Calculated properties

Zr$_{4}$N (Cmce) by PBEsol → volume per atom 18.8 Å3/atom
MnS (I$\bar{4}$m2) by LDA → volume per atom 17.5 Å3/atom; vs observed: MnS (F-43m): volume 21.95 Å³/atom (diffraction)
Cu$_{2}$CdGeS$_{2}$Se$_{2}$ (C2) by HSE06 → heat of formation -0.50 eV atom⁻¹
ordered Sn$_{0.75}$Ge$_{0.25}$Se (R3m) by PBEsol → lowest zone-center optical phonon frequency (negative if imaginary) 44.25 cm-1
Au$_{4}$In$_{3}$Sn$_{3}$Sb$_{2}$ (R3m) by HSE06 → volume per atom 25.1 Å3/atom
Sc$_{3}$TiSn$_{2}$N$_{2}$ (P3m1), under biaxial strain of +1.6% in the (0001) plane, other dimensions fixed by HSE06 → average DOS within approximately ±0.2 eV of the Fermi level 0.330 states/eV per atom, E$_{strain}$ 8.049 meV/atom, mean in-plane stress σ$_{∥}$ (positive = tensile) 4.837 GPa
Rb3NbO8 (I-42m) by PBEsol+DMFT → maximum dynamically screened moment of a d shell in the paramagnetic state 0.049 Bohr magnetons, max. instantaneous d moment 1.301 Bohr magnetons
TaIr (Cmcm) by HSE06 (remark: without LO-TO splitting) → highest phonon wavenumber at q = 0 (without LO–TO splitting) 181 cm-1
CaPdO3 (P63/mmc), at 4 GPa by r2SCAN-L → average electron effective mass 0.91 m_e
Sr$_{4}$Bi$_{2}$O (I4mm) by PBEsol → C$_{33}$ 51.88 GPa, C$_{44}$ 22.01 GPa, Poisson's ratio (Hill) 0.230, polycrystalline longitudinal elastic wave velocity v$_{l}$ 3.447 km s⁻¹, polycrystalline shear wave velocity 2.042 km s⁻¹, Debye temperature Θ$_{D}$ from the average sound velocity 214.7 K
V$_{2}$CoIn (Immm) by PBEsol → volume per atom 13.7 Å3/atom
BeCuGaS$_{3}$ (Cc), with the lattice vectors of BeCuGaSe$_{3}$ by HSE06 → calculated E$_{gap}$ 2.12 eV
SrRu2O6 (P63/mcm) by N12 → arithmetic mean of the Voigt and Reuss shear moduli 36.16 GPa, VRH Young's modulus 96.93 GPa, C$_{11}$ 211.8 GPa, C$_{12}$ 132.3 GPa, C$_{13}$ 55.82 GPa, C$_{33}$ 102.9 GPa
Hf$_{5}$Ga$_{3}$ (P6$_{3}$/mcm) by PBEsol → heat of formation -0.48 eV atom⁻¹; vs observed: formation enthalpy -363.2 kJ/mol (298 K, direct synthesis calorimetry)
vacancy-ordered double perovskite Rb$_{2}$SeBr$_{6}$, external pressure of 2 GPa by PBEsol+D3 → calculated minimum direct energy gap 1.870 eV
TiTa$_{3}$CN$_{3}$ (P3m1) by MACE-MPA-0 (machine-learned potential) (remark: without LO-TO splitting) → highest phonon wavenumber at q = 0 (without LO–TO splitting) 555 cm-1
β-O (R$\bar{3}$m), -2% (0001) biaxial strain by TM → average electron effective mass 2.87 m_e
YCo$_{2}$Al$_{2}$ (I4/mmm) by MACE-MPA-0 (machine-learned potential) → bulk modulus 115 GPa
C$_{10}$H$_{6}$O$_{6}$ (C2/c), external pressure of 3 GPa by HSE06+D3 → calculated minimum direct energy gap 3.217 eV
Co$_{2}$AlSn$_{2}$ (P$\bar{3}$m1) by r2SCAN+rVV10 → volume per atom 15.7 Å3/atom
Ca$_{2}$YSbO$_{6}$ (Fm$\bar{3}$m) by DD-RSH-CAM → calculated E$_{gap}$ 6.29 eV
Ga$_{7}$P$_{6}$Sb (Cm) by PBEsol → heat of formation -0.34 eV atom⁻¹
Pb$_{3}$SnS$_{3}$Te (Amm2) by HSE06 (remark: doubtful: it includes the strain energy of another functional's geometry) → heat of formation -0.44 eV atom⁻¹
TaNb2W4Cr (R-3m) by MACE-MPA-0 (machine-learned potential) → volume per atom 16.4 Å3/atom